Calculated properties

trigonal Al₂Si₂Sr (space group P-3m1)
functional: r²SCAN
volume: 22.6 Å³/atom

tetragonal AgLa₅S₈ (space group I-4)
functional: r²SCANh
volume: 23.8 Å³/atom

CaIrO3-type magnesium metagermanate
functional: HSE
calculated least direct gap: 4.79 eV
experimental value: MgGeO3 (Pbca): optical gap 5.68 eV (polycrystal, 295 K, diffuse reflectance)

trigonal KO₈P₃(11-22) (space group P-3)
functional: r²SCAN
surface energy: 0.50 J/m2

triclinic Ba₂₄CrO₃₆Zr₅(1-10) (space group P-1)
functional: r²SCAN
ionization energy: 2.45 eV

Mn3As (space group Cmcm)
functional: r²SCAN
volume: 15.3 Å³/atom

Rb3NaNb4(PO4)8 (space group P1), no spin
functional: HSE
volume: 16.4 Å³/atom

tetragonal Ga₃Zr(112) (space group I4/mmm)
functional: r²SCAN
surface energy: 1.32 J/m2

hexagonal GaPt (space group P6₃/mmc)
functional: r²SCAN with the RPA's correction
mean energy of a set of vacancies with the RPA's correction: 1.66 eV

MoSi2-type Ti2Pd (space group I4/mmm)
functional: r²SCAN
density: 7.03 g/cm³
energy above competing phases: -31 meV/atom
cohesive energy: 4.94 eV/atom
states at Fermi level: 0.58 per eV per atom

cubic NTi₃Zn₃(111) (space group Fd-3m)
functional: r²SCAN
remark: on the Zn side of (111), nearest to Ti
barrier to splitting gaseous H2 in r2SCAN: 0.022 eV
transition-state energy for splitting H2 in r2SCAN: 0.02 eV

MgZnSnO4 (space group P4122)
functional: HSE
calculated band gap: 4.00 eV

trigonal vanadium hemicarbide (space group P-3m1)
functional: r²SCAN
net moment: 0.00 μB/atom

Be2Sn2SbP3 (space group C2)
functional: r²SCAN
density: 4.49 g/cm³
energy above competing phases: 52 meV/atom
cohesive energy: 3.54 eV/atom

tetragonal HoRh₂Si₂ (space group I4/mmm)
functional: r²SCAN
remark: 4f moments left out
net moment: 0.00 μB/atom

monoclinic Co₂₄Ir₇NiSc₁₆(10-1) (space group C2/m)
functional: r²SCAN
surface energy: 2.08 J/m2